DFT results

Within mBJ, NaBiHf2O6 (space group P4mm) is found to have a conduction-band effective mass of 1.05 m0.
Within DFT (PBEsol), GaAl2P2N (space group P3m1) is found to have a bulk modulus B0 of 103 GPa.
Within DFT-LDA, ordered ZrSe0.5Te1.5 (space group Pm) is found to have a volume of 27.5 Å^3/atom.
MnFeCr4S8 (space group F-43m) (-3% strain along the [110] axis, no transverse cell relaxation) was studied in DFT (PBEsol) (remark: not the ground state), where its average nearest-neighbor distance equals 2.292 Å, its minimum distance from Mn to its nearest neighbors equals 2.284 Å and its longest Mn–neighbour distance in the first coordination sphere equals 2.289 Å.
Within DFT (PBEsol), PdAuAgBi (space group R-3m) is found to have a calculated bandgap of 0.00 eV.
ScZn2 (space group P6/mmm) (at 3 GPa) was studied in revTPSS, where its density of states N(E) averaged over approximately EF ± 0.2 eV equals 0.684 states/eV per atom and its average Fermi velocity equals 4.832 10⁵ m/s.
Within HSE06@PBE, SnWO5 (space group Pmn21) is found to have a calculated bandgap of 2.54 eV.
Ga2Al2SbPAs2 (space group Aem2) (-3% biaxial strain in the (010) plane) was studied in DFT (PBEsol) (remark: doubtful: the gap is so narrow that the bands may be inverted), where its hole conductivity effective mass (directional harmonic mean) equals 0.154 m0.
ErHfC4 (space group Pmmm) ((010)-plane biaxial strain: +1.5%) was studied in DFT (PBEsol), where its volume equals 10.3 Å^3/atom.
zinc silicon nitride (space group P21/c) was studied in hybrid DFT (HSE06), where its calculated bandgap equals 4.41 eV.
Within DFT (PBE), nickeline (nickel arsenide) ((0001)-plane biaxial strain: -1.6%) is found to have a volume of 14.3 Å^3/atom. Experiment gives unstrained NiAs (P63/mmc) a volume of 14.07 Å³/atom (diffraction).
FeCoNi (space group Imm2) (+3% strain along the [010] axis, no transverse cell relaxation) was studied in DFT-LDA (remark: doubtful), where its net magnetization equals 1.43 μB per atom. In experiments on unstrained Fe0.3333Co0.3333Ni0.3333 (alloy, Fm-3m), the saturation moment per atom is 1.7 μB (5 K, SQUID magnetometry).
TiFeH2 (space group Cmmm) was studied in DFT (PBE) (remark: doubtful), where its heat of formation equals -0.24 eV/atom.
Within PET-OMat-S (machine-learned potential), TaTi2VSi4 (space group Pmmm) is found to have a volume of 14.6 Å^3/atom.
gallium nitride was studied in Stillinger-Weber (force field), where its volume equals 11.5 Å^3/atom. In experiments on GaN (P63mc), the volume is 11.52 Å³/atom (diffraction).
ZrSi5C6 (space group P3m1) was studied in SevenNet-0 (machine-learned potential), where its C44 equals 35.50 GPa, its Poisson's ratio νH in the Hill approximation equals 0.340, its longitudinal wave velocity of the polycrystalline aggregate equals 8.979 km/s, its polycrystalline transverse sound velocity equals 4.420 km/s and its Debye temperature ΘD from the average sound velocity equals 656.8 K.
Within SevenNet-0 (machine-learned potential), lithium indium telluride (space group R3m) is found to have a volume of 33.3 Å^3/atom.
Within DFT (PBEsol), a 2D form of mercuric bromide is found to have a conduction band minimum below the vacuum level of 4.75 eV.
Within DFT (PBEsol), orthorhombic magnesium silicon nitride (space group Pna21) ((010)-plane biaxial strain: +1%) is found to have a hole conductivity effective mass (directional harmonic mean) of 1.422 m0, an E_strain of 1.844 meV per atom and an average in-plane stress (tensile positive) of 2.795 GPa.
Within MACE-MPA-0 (machine-learned potential), Sr2TiSnO6 (space group I4/m) (+1.6% strain along the [100] axis, no transverse cell relaxation) (remark: without LO-TO splitting) is found to have a maximum zone-center phonon frequency (no LO-TO splitting) of 727 1/cm.
Within GFN1-xTB (tight binding), In8P7As (space group R3) (-3.6% uniaxial strain along [0001], other dimensions held) is found to have an E_strain of 11.66 meV per atom and a uniaxial stress (tension positive) of -4.355 GPa.
Within DFT (PBEsol), GeZr4O10 (space group I4/mmm) (P = 16 GPa) is found to have a change in cell volume of -5.660 %.
cesium chromium tribromide (space group C2/m) was studied in DFT (PBEsol), where its volume equals 30.6 Å^3/atom. Measurements on CsCrBr3 (P63mc) find a volume of 32.44 Å³/atom (diffraction).
SnSi2 (space group Imma) (at 3 GPa) was studied in GFN1-xTB (tight binding), where its volume equals 23.8 Å^3/atom.
SnCSi (space group Cm) was studied in DFT (PBE), where its heat of formation equals 0.54 eV/atom.
Within DFT (PBEsol), In2PO5 (space group P-1) (-1.5% biaxial (001) strain at constant perpendicular cell length) is found to have a calculated bandgap of 2.50 eV.
Within HSE06@PBE, In3Al2BN6 (space group P31m) is found to have a calculated bandgap of 1.95 eV.
Ba2PbSn3O9 (space group P4/mmm) was studied in DFT (PBE) (remark: doubtful), where its hole conductivity effective mass (directional harmonic mean) equals 1.238 m0.
germanium dioxide (space group C2221) ((001)-plane biaxial strain: +1%) was studied in DFT (PBEsol), where its conduction-band effective mass equals 0.49 m0.
ordered GaP0.5As0.5 (space group P3m1) was studied in DFT (PBE), where its lowest optical phonon frequency at Γ (imaginary shown as negative) equals 64.66 1/cm.
Within DFT (r2SCAN), InBNSb (space group P3m1) (+2.4% biaxial strain in the (0001) plane, other dimensions held) is found to have an average nearest-neighbor distance of 1.920 Å, a minimum distance from Sb to its nearest neighbors of 2.355 Å and a longest Sb–neighbour distance in the first coordination sphere of 2.355 Å.
Within WC, HgZn2Sn (space group F-43m) (P = 3 GPa) (remark: doubtful) is found to have a density of states N(E) averaged over approximately EF ± 0.2 eV of 0.366 states/eV per atom.